Simulation summary

Au2CuSn3 (space group R-3c) was studied in DFT (PBEsol) (remark: without LO-TO splitting), where its maximum zone-center phonon frequency (no LO-TO splitting) equals 207 cm⁻¹. Within RPBE, the InAl2P2As (11-20) surface (space group P3m1) (4.0 Å thick film) is found to have a calculated minimum direct band gap of 2.179 eV. Within DFT (PBEsol), a tin-for-aluminum substitution (Sn_Al) (site 1 of 7) in Ti3W2Al11 (space group P4mm) (dopant: Sn, 4.55%) is found to have a lattice constant a of 3.867 Å, a unit-cell parameter c of 16.49 Å, an average bond length at the dopant site (12 nearest neighbors) of 2.836 Å and a volumetric strain based on volume per atom of 1.428 %. Al5InN6 (space group C2/m) was studied in DFT (PBEsol), where its average volume per atom equals 9.1 Å^3/atom. Within DFT (r2SCAN), a gallium-for-aluminum substitution (Ga_Al) (site 3 of 4) in Al2AsN (space group Cm) (1/16 substitution) is found to have an average DOS within approximately ±0.4 eV of the Fermi level of 0.037 states/eV per atom. Mo3TlTe3 (space group P63/m) was studied in DFT (r2SCAN) (remark: doubtful: it includes the strain energy of another functional's geometry), where its ΔE_f equals -0.35 eV per atom. Within DFT-LDA, Hf3VO8 (space group C222) (remark: doubtful: it includes the strain energy of another functional's geometry) is found to have a ΔE_f of -3.47 eV per atom. A neutral vacant aluminum site (Va_Al) (site 1 of 2) in GaAl2N3 (space group P3m1) (calculated in a cell of 24 atoms) was studied in DFT (r2SCAN) (remark: doubtful), where its cell spin magnetic moment equals 3 μB. A mercury-for-indium substitution (Hg_In) in InBP2 (space group R3m) (1/7 substitution) was studied in DFT (PBE), where its lattice constant a equals 3.636 Å, its unit-cell parameter c equals 19.11 Å, its average bond length at the dopant site (4 nearest neighbors) equals 2.488 Å and its volumetric strain based on volume per atom equals -1.388 %. The (110) surface of HfTi2N2O (space group I4mm) (6.5 Å film) was studied in DFT-LDA, where its work function equals 2.69 eV. In experiments on BaTiO3 (Pm-3m), the volume is 13.14 Å³/atom (298 K, diffraction). cubic perovskite BaTiO3 was studied in MACE-MPA-0 (machine-learned potential), where its average volume per atom equals 13.1 Å^3/atom. Neutral selenium on the antimony site (Se_Sb) in Na3SbSe3 (space group P213) (calculated in a cell of 28 atoms) was studied in DFT (r2SCAN), where its calculated widest DOS gap near the Fermi level E_F equals 0.682 eV and its calculated energy gap between occupied and unoccupied states equals 0.435 eV.